First-principles data

GaSe, sheet | rev-vdW-DF2 | formation energy from the elements: -0.52 eV atom⁻¹
AlInSbP (Pmm2) | PBEsol | D_calc: 4.552 g/cm3 | ⟨d_NN⟩: 2.518 Å | unit cell dimension a: 4.199 Å | cell parameter along the b axis: 4.265 Å | unit-cell edge length c: 5.999 Å | average distance from Sb to its 4 nearest neighbors: 2.692 Å
WMoS₂Te₂ (P3m1), superlattice with 2/2 periodicity | HSE06@PBE | theoretical electronic band gap: 0.77 eV
calcite-type ScBO3 (R-3c) | PBEsol | V/N: 10.0 A^3/atom; vs experiment: volume = 9.93 Å³/atom (diffraction)
Mo4S4Se3Te (Pm) | GFN1-xTB (tight binding) (remark: doubtful: it relaxed to a cell whose proportions differ from the given one's by over 8%) | V/N: 18.8 A^3/atom
CsRbBr2 (P4/mmm), 1 + 1 superlattice | r2SCAN (remark: doubtful) | directionally averaged hole effective mass (harmonic mean): 1.298 m0
Cu₂AgPt (P4/mmm) | SevenNet-0 (machine-learned potential) (remark: doubtful: it relaxed to a cell whose proportions differ from the given one's by over 8%) | formation energy from the elements: -0.05 eV atom⁻¹
Ni₂SbAs (P-6m2) | PET-OMat-S (machine-learned potential) | V/N: 16.0 A^3/atom
TiSSe, freestanding sheet, 2L, θ = 180°, Se atop S | PBE+D3(BJ) | unit cell dimension a: 3.421 Å | ⟨d_NN⟩: 2.453 Å | thickness excluding van der Waals radii: 9.330 Å | vertical separation of the two layer centers: 6.331 Å
Ga₂Al₂N₂PAs (Pm), superlattice with 3/3 periodicity | PBEsol | V/N: 15.8 A^3/atom
TiNbBa₂O₆ (P4/mmm) | PBEsol | D_calc: 6.457 g/cm3 | ⟨d_NN⟩: 2.174 Å | unit cell dimension a: 4.038 Å | unit-cell edge length c: 8.066 Å | average distance from Ba to its 12 nearest neighbors: 2.855 Å
Ge₂SbBiSe₅, freestanding sheet | rev-vdW-DF2 | unit cell dimension a: 4.044 Å | ⟨d_NN⟩: 2.822 Å | thickness excluding van der Waals radii: 13.53 Å
Pd₂GeSi (Pmn2₁) | revPBE (remark: doubtful: it includes the strain energy of another functional's geometry) | formation energy from the elements: -0.46 eV atom⁻¹
NiPdCoFe (Pmmm) | PBE | magnetic moment per atom: 1.39 Bohr magnetons per atom; vs experiment: NiPdCoFe (alloy, Fm-3m): saturation moment per atom = 1.453 μB (50 K, isothermal magnetization)
MoCrN₂ (P-3m1) | PBEsol (remark: doubtful) | V/N: 8.9 A^3/atom
Ti₂CdZnC₂Se₂ (Pmm2), superlattice with 2/2 periodicity | PET-MAD-S 1.6 (machine-learned potential) | V/N: 18.5 A^3/atom